Simulation summary

Ga3AlN2P2 (Cm) was studied in PET-MAD-S 1.6 (machine-learned potential), where its volume per atom equals 15.5 Å³/atom.
Within PBE, AuAg2 (Fm-3m) is found to have a volume per atom of 21.9 Å³/atom.
SrTiO2Se (Pmm2) was studied in PBE, where its volume per atom equals 18.4 Å³/atom.
Within PET-OMAD-S (machine-learned potential), Na2Mg2CS (Pmm2) is found to have a volume per atom of 20.5 Å³/atom.
Sr3HfMn2O9 (P4/mmm) was studied in PBEsol (remark: not the ground state), where its volume per atom equals 11.9 Å³/atom.
CuPt-ordered Ga2PAs was studied in r2SCAN+D4, where its volume per atom equals 21.2 Å³/atom.
Zn5SeTe4 (R3m) was studied in Stillinger-Weber (force field), where its volume per atom equals 27.2 Å³/atom.
Within SevenNet-l3i5 (machine-learned potential), ScInN2 (C2/m) is found to have a volume per atom of 12.4 Å³/atom.
Measurements on unstrained Cu2SnS3 (Cc) find a volume of 20.11 Å³/atom (diffraction). Within LDA, Cu2SnS3 (Cc) (-2% equibiaxial strain in (001)) is found to have a volume per atom of 18.6 Å³/atom.
Within LDA+SOC, LiPtIn2 (Fm-3m) is found to have a volume per atom of 16.8 Å³/atom.
NbW4 (Fmmm) was studied in PET-OMat-S (machine-learned potential), where its volume per atom equals 16.5 Å³/atom.
Within MACE-MPA-0 (machine-learned potential), Ge6SSe2Te3 (C2) (+1% biaxial strain in the (001) plane) is found to have a volume per atom of 25.8 Å³/atom.
Within GFN1-xTB (tight binding), Ti4MoN5 (C2/m) is found to have a volume per atom of 9.3 Å³/atom.
Within PET-MAD-S 1.6+D3(BJ) (machine-learned potential), K2ClBr (P4/mmm) (at a pressure of 3 GPa) is found to have a volume per atom of 28.9 Å³/atom.
Ga4ISe2S (Cm) was studied in PET-MAD-S 1.6 (machine-learned potential), where its volume per atom equals 27.2 Å³/atom.
Within LDA, BaSrCl4 (P4/mmm) is found to have a volume per atom of 27.8 Å³/atom.
Li8NiSb3 (P63/mcm) was studied in PBE, where its volume per atom equals 17.5 Å³/atom.
In the lab, PtPb (P63/mmc) shows a volume of 21.49 Å³/atom (diffraction). Within RPBE, NiAs-type PtPb is found to have a volume per atom of 23.6 Å³/atom.
TaWS4 (P-6m2) (at a pressure of 1 GPa) was studied in PBE+D3(BJ), where its volume per atom equals 17.8 Å³/atom.
Within PET-OMat-S (machine-learned potential), Mn2Co4GeSb (R-3m) is found to have a volume per atom of 12.7 Å³/atom.
Within EAM (force field), PtCo2Ni (P3m1) (-0.8% axial strain in the [1-100] direction) is found to have a volume per atom of 11.9 Å³/atom.
Within PET-OMat-S (machine-learned potential), Ta2MoHg (Fm-3m) is found to have a volume per atom of 18.1 Å³/atom.
Within PBEsol, Hf2VRh (I41/amd) is found to have a volume per atom of 17.0 Å³/atom.
Within rev-vdW-DF2, PbGe2SnTe5 (P3m1) (at a pressure of 0.5 GPa) is found to have a volume per atom of 29.7 Å³/atom.
In the lab, Cs2O (R-3m) shows a volume of 33.10 Å³/atom (diffraction). Cs2O (R-3m) was studied in PBE, where its volume per atom equals 39.2 Å³/atom.
Experimentally, unstrained TiO2 (P42/mnm) has a volume of 10.39 Å³/atom (300 K, diffraction). Within GFN1-xTB (tight binding), rutile TiO2 (P42/mnm) (+1.2% biaxial strain in the (110) plane) is found to have a volume per atom of 9.4 Å³/atom.
Within r2SCAN, Hf2Si2SO7 (Cm) is found to have a volume per atom of 12.1 Å³/atom.
Within revPBE, Ca2CdGe (Fmmm) (+1% uniaxial strain along [001]) is found to have a volume per atom of 26.9 Å³/atom.
As measured, unstrained Si3N4 (P63/m) has a volume of 10.39 Å³/atom (200 K, diffraction). Within PBE, beta-Si3N4 (+2% equibiaxial strain in (10-10)) is found to have a volume per atom of 10.9 Å³/atom.
Within PBEsol, LiZnH2 (P4/mmm) is found to have a volume per atom of 8.9 Å³/atom.
Within rigid-ion Morse (force field), TiGeSi2O8 (P3m1) (at 10 GPa) is found to have a volume per atom of 18.0 Å³/atom.
In the lab, AgZr2 (I4/mmm) shows a volume of 21.08 Å³/atom (diffraction). Within EAM (force field), AgZr2 (Cmcm) (remark: doubtful: it relaxed to a cell whose proportions differ from the given one's by over 8%) is found to have a volume per atom of 21.4 Å³/atom.